First-principles data

At the r2SCAN+U level, LiMn2O4 (lithium manganese oxide) [P4332] shows a bulk elastic modulus of 124 GPa. Measurements on LiMn2O4 (cubic spinel, Fd-3m) find a bulk modulus of 119 GPa (powder, 300 K, high-pressure synchrotron XRD).

At the r2SCAN level, La2MoO6 [I-42m] shows a formation energy per atom of -3.10 eV atom⁻¹.

At the r2SCAN level, CoIrTi4 [P4/nbm] shows a mass per unit volume of 7.74 g/cm³, an energy relative to the most stable decomposition products of 117 meV atom⁻¹, a cohesive energy of 5.53 eV atom⁻¹ and a density of states at the Fermi energy of 0.94 per eV per atom.

According to r2SCAN+rVV10, PdGa2Se4 [P42/mnm] has a calculated direct band gap of 1.25 eV.